At the DFT-PBEsol level, MgTaAu2 [No. 123] shows a density of states within about 0.2 eV of the Fermi level of 0.572 states/eV per atom, a mean Fermi velocity of 6.550 10⁵ m/s, a shear modulus (Hill average) of 52.07 GPa, a Young's modulus (Hill average) of 138.7 GPa, an elastic constant C11 of 189.9 GPa and an elastic constant C12 of 101.9 GPa.
According to DFT (r2SCAN), XA-type Fe2CoSi has a density of states within about 0.2 eV of the Fermi level of 0.521 states/eV per atom, a mean Fermi velocity of 3.848 10⁵ m/s, a spin polarisation near the Fermi level of -7.90 % and a largest spin moment on one atom of 2.829 μB.
At the DFT (LDA) level, NbAu3 [P4/mmm] shows a density of states within about 0.2 eV of the Fermi level of 0.574 states/eV per atom and a mean Fermi velocity of 5.945 10⁵ m/s.
According to DFT-PBEsol, AgPdSn2 [No. 123] (on the lattice of AgInSn2) has a density of states within about 0.2 eV of the Fermi level of 0.450 states/eV per atom and a mean Fermi velocity of 7.183 10⁵ m/s.
According to N12, Nb6V [No. 12] has a density of states within about 0.2 eV of the Fermi level of 1.459 states/eV per atom.
At the rSCAN level, Ga4N3As [No. 156] shows a density of states within about 0.2 eV of the Fermi level of 0.081 states/eV per atom.
According to AM05, Ta2NbIr [No. 40] has a density of states within about 0.2 eV of the Fermi level of 0.528 states/eV per atom.
According to DFT-PBEsol, TiNiCuAl [No. 216] (+1% biaxial strain in the (001) plane) has a density of states within about 0.2 eV of the Fermi level of 0.515 states/eV per atom, a mean Fermi velocity of 3.110 10⁵ m/s, an energy relative to the unstrained cell of 1.329 meV/atom and a mean in-plane stress, positive in tension of 1.626 GPa.
At the DFT-PBEsol level, Ba2PtZnN [P4/mmm] shows a density of states within about 0.2 eV of the Fermi level of 0.708 states/eV per atom, a shear modulus (Hill average) of 27.33 GPa, a Young's modulus (Hill average) of 71.20 GPa, an elastic constant C11 of 90.20 GPa, an elastic constant C12 of 19.28 GPa and an elastic constant C13 of 32.95 GPa.
At the optPBE-vdW level, MgHfIrZn [No. 216] (on the lattice of MgTiIrZn) shows a density of states within about 0.2 eV of the Fermi level of 0.534 states/eV per atom and a mean Fermi velocity of 4.949 10⁵ m/s.
At the DFT-PBEsol level, ZrVNi2Ge4 [No. 99] (on the lattice of ZrTiNi2Ge4) shows a density of states within about 0.2 eV of the Fermi level of 0.748 states/eV per atom, a spin polarisation near the Fermi level of -9.06 % and a largest spin moment on one atom of 0.461 μB.
At the HISS level, La2Rh6BC [No. 225] shows a density of states within about 0.2 eV of the Fermi level of 0.263 states/eV per atom.
According to AM05, TiPdAuIn [No. 216] has a density of states within about 0.2 eV of the Fermi level of 0.594 states/eV per atom and a mean Fermi velocity of 4.084 10⁵ m/s.
According to HSE03, Hf3BN2 [No. 71] (-0.75% biaxial strain in the (001) plane) has a density of states within about 0.2 eV of the Fermi level of 0.191 states/eV per atom, an energy relative to the unstrained cell of 2.409 meV/atom and a mean in-plane stress, positive in tension of -4.229 GPa.
According to hybrid DFT (HSE06), HfMnAuRh [No. 216] (on the lattice of HfMnRuRh) has a density of states within about 0.2 eV of the Fermi level of 0.422 states/eV per atom, a spin polarisation near the Fermi level of -8.87 % and a largest spin moment on one atom of 4.390 μB.
According to DFT (r2SCAN), Sr6AuN [No. 12] has a density of states within about 0.2 eV of the Fermi level of 0.691 states/eV per atom.
According to WC, Pt4Zn3Al [I4/mmm] has a density of states within about 0.2 eV of the Fermi level of 0.213 states/eV per atom.
At the vdW-DF3-opt2 level, SnTe2 [P63/mmc] shows a density of states within about 0.2 eV of the Fermi level of 0.617 states/eV per atom.
According to DFT (r2SCAN), W3VC4 [No. 187] has a density of states within about 0.2 eV of the Fermi level of 0.362 states/eV per atom.
At the DFT (LDA) level, antiperovskite Gd3AlC (-1.2% biaxial strain in the (001) plane) shows a density of states within about 0.2 eV of the Fermi level of 0.551 states/eV per atom, a spin polarisation near the Fermi level of -16.31 % and a largest spin moment on one atom of 6.934 μB.
At the DFT-PBEsol level, Cu3Au-type Mn3Ge (-1.2% uniaxial strain along [001]) shows a density of states within about 0.2 eV of the Fermi level of 1.119 states/eV per atom, a mean Fermi velocity of 1.875 10⁵ m/s, a spin polarisation near the Fermi level of 62.68 %, a largest spin moment on one atom of 1.690 μB, an energy relative to the unstrained cell of 0.309 meV/atom and a uniaxial stress, positive in tension of -0.766 GPa. Experiment gives unstrained Mn3Ge (Pm-3m) an ordered moment of 0.87 μB (powder, for Mn, saturation magnetisation per Mn).
According to DFT (r2SCAN), Zr2V2C3Si [No. 44] has a density of states within about 0.2 eV of the Fermi level of 0.433 states/eV per atom.
According to DFT (LDA), Hf4SnC2As [No. 187] has a density of states within about 0.2 eV of the Fermi level of 0.249 states/eV per atom.
At the DFT (r2SCAN) level, ordered TaZrGe0.5Si0.5 [No. 99] shows a density of states within about 0.2 eV of the Fermi level of 0.617 states/eV per atom.